compound; symmetry; method; calculated energy gap [eV]; experiment
barium bismuth bromide Ba₃BiBr₃; Pm3̄m; HSE; 1.48; -
Ne₂MoS₂; P3m1; HSE; 2.18; -
potassium scandium oxide KScO₂; I4̄2d; HSE; 5.27; -
TlInS2-III; P63/mmc; HSEsol; 0.71; TlInS2 (layered, C2/c): band gap 2.28 eV (fundamental absorption edge)
Cs3Au3As2; Cmce; HSE; 1.85; -
Hf₂ON₂; P3̄m1; HSE; 2.83; -
Sb₂(NH₃)NH₃Cl₁₀; P1; r2SCAN+D4; 1.92; -
LiHfPtIn; F-43m; HSE; 1.40; -
SrTa₂O₆ (strontium metatantalate); Pbcn; HSE; 6.08; SrTa2O6 (Pnma): band gap 4.4 eV (powder, diffuse-reflection absorption spectroscopy)
HfSnS3; Pnma; HSE; 1.67; -
NaCu3O4; Pm-3n; GGA-PBE; 0.00; -
ordered Rb₀.₅K₀.₅Br; R3̄m; r2SCAN+rVV10; 4.93; -
calcium rhodium hydride Ca₂RhH₅; P4/nmm; an optimally tuned hybrid with spin-orbit coupling; 1.59; -
niobium vanadium oxide NbVO₅; P1̄; r²SCAN; 2.09; -
potassium barium indium sulfide KBa₂InS₄; Ama2; HSE; 3.58; -
sodium thallium lead fluoride NaTlPb₂F₆; P3m1; r²SCAN; 3.89; -